First-principles data

Co2Sn3 intermetallic [P-3m1] by SevenNet-0 (machine-learned potential) (remark: without LO-TO splitting) => top optical phonon 173 cm-1
Zr2Ag2Tl3Sn [Fmmm] by SevenNet-0 (machine-learned potential) (remark: without LO-TO splitting) => top optical phonon 138 cm-1
indium fluoride InF3 [R-3c], (0001) biaxial strain, ε = -0.75% by GGA-PBEsol (remark: without LO-TO splitting) => top optical phonon 580 cm-1
AsCuSSi [R3m] by GGA-PBEsol (remark: without LO-TO splitting) => top optical phonon 549 cm-1
Br2Sr2Te [R-3m] by rev-vdW-DF2 (remark: without LO-TO splitting) => top optical phonon 158 cm-1
Br2Cl4CsPtRb [I-4m2] by r2SCAN meta-GGA (remark: without LO-TO splitting) => top optical phonon 324 cm-1
SrCu4Sn intermetallic [F-43m] by GGA-PBEsol (remark: without LO-TO splitting) => top optical phonon 224 cm-1
YInC3N6 [Cm] by PET-OMAD-S (machine-learned potential) (remark: without LO-TO splitting) => top optical phonon 2090 cm-1
In2NOSc6 [P4/mmm] by SevenNet-0 (machine-learned potential) (remark: without LO-TO splitting) => top optical phonon 455 cm-1
HfZrNiCo intermetallic [F-43m] by GGA-PBEsol (remark: without LO-TO splitting) => top optical phonon 197 cm-1
Hf3Ir2PdGaAl2 [Amm2] by PET-MAD-S 1.6 (machine-learned potential) (remark: without LO-TO splitting) => top optical phonon 329 cm-1
sodium indium arsenide NaInAs [C2/m] by PET-MAD-S 1.6 (machine-learned potential) (remark: without LO-TO splitting) => top optical phonon 206 cm-1
Co2TaAl intermetallic [P4/mmm] by PET-OMat-S (machine-learned potential) (remark: without LO-TO splitting) => top optical phonon 336 cm-1
In4BP4Sb [Imm2] by MACE-MPA-0 (machine-learned potential) (remark: without LO-TO splitting) => top optical phonon 412 cm-1
Hf2O8SiTi [Cmm2], (001) biaxial strain, ε = -3% by GGA-PBEsol (remark: without LO-TO splitting) => top optical phonon 899 cm-1
anatase HfO2 [I41/amd] by GGA-PBEsol (remark: without LO-TO splitting) => top optical phonon 656 cm-1; vs experiment: HfO2 (P21/c): highest zone-centre phonon 773 cm⁻¹ (Raman scattering)
SrAg3Al2 intermetallic [P6/mmm] by MACE-MPA-0 (machine-learned potential) (remark: without LO-TO splitting) => top optical phonon 246 cm-1
Cs4Au2PBi [Amm2] by MACE-MPA-0 (machine-learned potential) (remark: without LO-TO splitting) => top optical phonon 275 cm-1
ZrTa6Nb2 intermetallic [P-3m1] by PET-OMat-S (machine-learned potential) (remark: without LO-TO splitting) => top optical phonon 178 cm-1
GePd2SiV2 [Pmc21] by GGA-PBEsol (remark: without LO-TO splitting) => top optical phonon 413 cm-1
potarite (HgPd) [P4/mmm], sheared by +4.5% between the [100] and [001] axes by GGA-PBEsol (remark: without LO-TO splitting) => top optical phonon 175 cm-1
C3H9ISn [P21/m], at 4.5 GPa by rVV10 (remark: doubtful: the cells may differ in a second way, such as a distortion that only some of them made, so their differences needn't come from the stated change; without LO-TO splitting) => top optical phonon 3137 cm-1
C4H8I4Sn [P-421c], external pressure of 4.5 GPa by r2SCAN+D3(BJ) (remark: without LO-TO splitting) => top optical phonon 3203 cm-1
BrCsIRb [P4/mmm], -1% uniaxial deformation along [100] by GGA-PBEsol (remark: without LO-TO splitting) => top optical phonon 86 cm-1
Ti3PtAu2 intermetallic [P4/mmm] by MACE-MPA-0 (machine-learned potential) (remark: without LO-TO splitting) => top optical phonon 197 cm-1
Sc2Se2S [R3m] by rev-vdW-DF2 (remark: without LO-TO splitting) => top optical phonon 325 cm-1
barium aluminum titanium oxide BaAl2TiO6 [R32] by MACE-MPA-0 (machine-learned potential) (remark: without LO-TO splitting) => top optical phonon 769 cm-1
chromium iridium nitride Cr3IrN [Pm-3m] by PET-OMat-S (machine-learned potential) (remark: without LO-TO splitting) => top optical phonon 634 cm-1
vanadium silicide V2Si [I4/mmm] by GGA-PBEsol (remark: without LO-TO splitting) => top optical phonon 380 cm-1
Co5NiCu intermetallic [I4mm] by PET-OMat-S (machine-learned potential) (remark: without LO-TO splitting) => top optical phonon 266 cm-1
AsS3Tl3 [R3m], (0001) biaxial strain, ε = +0.8% by GGA-PBEsol (remark: without LO-TO splitting) => top optical phonon 343 cm-1; vs experiment: unstrained AsS3Tl3 (R3m): highest zone-centre phonon 357 cm⁻¹ (powder, 77 K, infrared absorption)
lutetium oxide Lu2O3 [R-3c] by GGA-PBEsol (remark: without LO-TO splitting) => top optical phonon 603 cm-1; vs experiment: Lu2O3 (Ia-3): highest zone-centre phonon 612 cm⁻¹ (Raman)